First-principles data

Compound & Space group & System & Functional & Theoretical band gap [eV] & measured \\
\hline
α-MoO3 & - & on the r2SCAN+rVV10 structure & DD-r2SCANH with spin-orbit coupling & 3.9 & band gap = 3.03 eV (orthorhombic, powder, UV-vis diffuse reflectance) \\
Cs2SnP2Se6 & P21/c & on the r2SCAN+rVV10 structure & G₀W₀@r2SCAN, plus r2SCAN's shift by spin-orbit coupling & 3.3 & band gap = 2.06 eV (monoclinic) \\